Calculated properties

Within r²SCAN, PdNa₃As₃ in C2/m, no. 12 is found to have a shear elastic modulus of 23 GPa and an elastic modulus of 58 GPa.

Within derived from HSE06, and from the study of doping limits (r2SCAN, against HSE06's band edges), Zn₄MgO₅ in Cmc2₁, no. 36 is found to have a Fermi energy range ΔEF between the two doping limits of 4.33 eV.

Within r²SCAN, Cu₃RhMg₂ in R-3m, no. 166 is found to have a formation enthalpy of -0.22 eV/atom.

Within a learned potential, on slabs that it relaxed and DFT didn't, RbC₄O₃N₂H₄I in P2₁/c, no. 14 is found to have a ⟨γ⟩_Wulff (MLIP-relaxed slabs, not DFT-relaxed) of 0.18 J/m2, a relative area of the predominant {hkl} family on the equilibrium crystal shape (ECS), from MLIP-optimized slabs without DFT reoptimization of 21 %, a flatness of the Wulff construction from slabs optimized with a machine-learned interatomic potential and not with DFT of 1.52, an elongation of the Wulff polyhedron based on surface slabs relaxed by a machine-learned force field instead of DFT of 1.22 and a sphericity of the equilibrium crystal shape from slabs relaxed with a machine-learning potential rather than DFT of 0.87.

The (11-24) surface of NiAs-type MnSb in P63/mmc was studied in r²SCAN, where its workfunction equals 4.37 eV.

Ba7B4S13 in C2/c was studied in r2SCAN+rVV10, where its volume equals 25.6 Å³/atom. As measured, it has a volume of 25.84 Å³/atom (diffraction).

Within HSE, baddeleyite-type scandium oxyfluoride is found to have a theoretical Eg (direct) of 6.54 eV.

GaMnSi in I4mm, no. 107 was studied in r²SCAN, where its formation enthalpy equals -0.07 eV/atom.

Within r²SCAN, In₂Ag₂GeSe₆ in Cc, no. 9 is found to have a net magnetic moment μ of 0.00 μ_B/atom.

WInO₄(1 0 0) in P2/c, no. 13 was studied in r²SCAN (remark: on (100), next to In), where its r²SCAN barrier height Eb for dissociative chemisorption of gaseous H₂ equals 1.51 eV, its ETS for H₂ dissociation in r2SCAN equals 1.51 eV and its DFT-r2SCAN energy of side-by-side H₂ dissociation products equals 0.93 eV.

Within r2SCAN+rVV10, BeAg₂GeSe₄ in I-4, no. 82 is found to have a lowest formation energy of an AB + BA antisite defect pair of 0.85 eV.

Within r²SCAN, Ga₁₅AuCu₃₂Sc₁₆ in Im-3m, no. 229 (non-spin-polarized) is found to have a volume of 14.4 Å³/atom.